First-principles data

[HSE06+D3(BJ)] Sn3TaSSe7 [P3m1, no. 156], -1% (0001) biaxial strain: density of states within about 0.4 eV of the Fermi level = 0.152 states/eV per atom, energy relative to the unstrained cell = 2.358 meV/atom, mean in-plane stress, positive in tension = -1.643 GPa
[r²SCAN] Mo4W4Nb3Ta3 [Amm2, no. 38], 50% unlike-species pairs, Amm2 ordering: density of states within about 0.4 eV of the Fermi level = 0.609 states/eV per atom, energy relative to the Cmmm order = -0.213 meV/atom
[MN12-L] AgPt2 [Cmcm, no. 63]: density of states within about 0.4 eV of the Fermi level = 0.904 states/eV per atom
[GGA-PBEsol] C14 Laves phase Co2Ta, +1.2% (10-10) biaxial strain: density of states within about 0.4 eV of the Fermi level = 1.449 states/eV per atom, energy relative to the unstrained cell = 5.085 meV/atom, mean in-plane stress, positive in tension = 5.657 GPa
[GGA-PBEsol] Chevrel-phase Mo6US8, +2% (10-10) biaxial strain: density of states within about 0.4 eV of the Fermi level = 0.550 states/eV per atom, spin polarisation near the Fermi level = 71.92 %, energy relative to the unstrained cell = 9.380 meV/atom, mean in-plane stress, positive in tension = 4.212 GPa
[r2SCAN+SOC] W2La8Te4SeS [C2/m, no. 12]: density of states within about 0.4 eV of the Fermi level = 0.734 states/eV per atom
[optB88-vdW] Al8AgNi6Co [Cmmm, no. 65]: density of states within about 0.4 eV of the Fermi level = 0.430 states/eV per atom, spin polarisation near the Fermi level = -1.19 %, largest spin moment on one atom = 0.183 μB
[HSE06] TaSr6O8 [Fm-3m, no. 225], -2% (001) biaxial strain: density of states within about 0.4 eV of the Fermi level = 0.254 states/eV per atom
[GGA-PBEsol] AuUCsTe3 [Cmcm, no. 63], +2.4% (010) biaxial strain: density of states within about 0.4 eV of the Fermi level = 1.070 states/eV per atom, spin polarisation near the Fermi level = 99.31 %, largest spin moment on one atom = 2.078 μB, energy relative to the unstrained cell = 6.611 meV/atom, mean in-plane stress, positive in tension = 1.153 GPa
[mBEEF] Al6Ga2N4Sb3As [Cm, no. 8]: density of states within about 0.4 eV of the Fermi level = 0.204 states/eV per atom
[BEEF-vdW] WFeSr2O6 [Fm-3m, no. 225], antiferromagnetic order between adjacent (111) planes: density of states within about 0.4 eV of the Fermi level = 0.294 states/eV per atom, largest spin moment on one atom = 3.663 μB, energy relative to the ferromagnetic start = -95.99 meV per Fe atom [observed: WFeSr2O6 (P21/c): ordered moment = 3.86 μB (for Fe, 10 K, neutron powder diffraction)]
[HISS] MnIr [P4/mmm, no. 123], +1.5% (001) biaxial strain: density of states within about 0.4 eV of the Fermi level = 0.580 states/eV per atom, spin polarisation near the Fermi level = -24.68 %, largest spin moment on one atom = 4.114 μB
[HSE06] PbRhHf [Pnma, no. 62], under uniaxial strain of +0.75% in the [100] direction: density of states within about 0.4 eV of the Fermi level = 0.453 states/eV per atom
[r²SCAN] D024 Pt3Ti, +1% (0001) biaxial strain (remark: doubtful: the average over energy may be far from the value at the Fermi level itself, and can even change the other way): density of states within about 0.4 eV of the Fermi level = 0.505 states/eV per atom
[GGA-PBEsol] MnSiN2 [R-3m, no. 166], fixed MnCN2 cell: density of states within about 0.4 eV of the Fermi level = 0.464 states/eV per atom, largest spin moment on one atom = 2.757 μB
[WC] BiCaF6 [P-3, no. 147]: density of states within about 0.4 eV of the Fermi level = 0.855 states/eV per atom
[LDA] ZrPt3TeSe7 [P3m1, no. 156]: density of states within about 0.4 eV of the Fermi level = 0.281 states/eV per atom
[GGA-PBEsol] GaCd3In4Zr8 [I4/mmm, no. 139]: density of states within about 0.4 eV of the Fermi level = 0.734 states/eV per atom
[TM] In3Rh2Ru [I4/mmm, no. 139], +0.75% (001) biaxial strain: density of states within about 0.4 eV of the Fermi level = 0.335 states/eV per atom
[GAM] Ga3Ta5 [I4/mcm, no. 140], +1.6% (110) biaxial strain: density of states within about 0.4 eV of the Fermi level = 0.614 states/eV per atom
[GGA-PBEsol] Ba3Sr3Ir3Al2Ga [Cm], +1.6% uniaxial strain along [010], other dimensions held: density of states within about 0.4 eV of the Fermi level = 0.837 states/eV per atom, energy relative to the unstrained cell = 1.422 meV/atom, uniaxial stress, positive in tension = 0.788 GPa
[LDA] Ta2Sn3Te10 [P-3m1]: density of states within about 0.4 eV of the Fermi level = 0.598 states/eV per atom
[BEEF-vdW] V2Sr3Se7 [I4/mmm, no. 139], under 1.5 GPa: density of states within about 0.4 eV of the Fermi level = 0.596 states/eV per atom, spin polarisation near the Fermi level = 68.66 %, largest spin moment on one atom = 1.221 μB
[r2SCAN+D3(BJ)] VW3S8 [P-6m2, no. 187]: density of states within about 0.4 eV of the Fermi level = 0.102 states/eV per atom, spin polarisation near the Fermi level = -50.36 %, largest spin moment on one atom = 0.991 μB
[HSE06] Ni4Zr2HfGe4 [Immm, no. 71], under uniaxial strain of +1% in the [100] direction: density of states within about 0.4 eV of the Fermi level = 0.298 states/eV per atom, energy relative to the unstrained cell = 1.059 meV/atom, uniaxial stress, positive in tension = 2.275 GPa
[GGA-PBEsol] Ti7Cu2Co5 [P4/mmm, no. 123], fixed Co5Cu2Al7 cell: density of states within about 0.4 eV of the Fermi level = 1.123 states/eV per atom
[PBEsol+SOC] CoPt2Pd5 [I4/mmm], spins alternating (001) planes: density of states within about 0.4 eV of the Fermi level = 1.454 states/eV per atom, largest spin moment on one atom = 2.150 μB, largest orbital moment on one atom, in size = 0.152 μB
[WC] MnFePtNi9 [P4mm], -3.6% biaxial strain in the (001) plane: density of states within about 0.4 eV of the Fermi level = 1.148 states/eV per atom, spin polarisation near the Fermi level = -30.82 %, largest spin moment on one atom = 3.183 μB
[GGA-PBEsol] RuW3S4 [P-1, no. 2]: density of states within about 0.4 eV of the Fermi level = 0.450 states/eV per atom, shear modulus (Hill average) = 80.77 GPa, Young's modulus (Hill average) = 209.1 GPa, Poisson's ratio (Hill average) = 0.294, longitudinal speed of sound in a polycrystal = 5.175 km/s, transverse speed of sound in a polycrystal = 2.793 km/s
[r²SCAN] InCrTe4 [P2/m, no. 10]: density of states within about 0.4 eV of the Fermi level = 0.434 states/eV per atom, largest spin moment on one atom = 3.008 μB
[GGA-PBEsol] B2 RhMn, ↑↑↓: density of states within about 0.4 eV of the Fermi level = 0.989 states/eV per atom, spin polarisation near the Fermi level = 12.33 %, largest spin moment on one atom = 3.401 μB, energy relative to the parallel start = 4.169 meV per Mn atom [observed: RhMn (tetragonal CuAu (L1_0) type, P4/mmm): ordered moment = 2.3 μB (for Mn, 77 K, neutron diffraction)]
[GGA-PBEsol] HgLi3Ir8Ge4 [I4/mmm, no. 139] (remark: doubtful): density of states within about 0.4 eV of the Fermi level = 0.259 states/eV per atom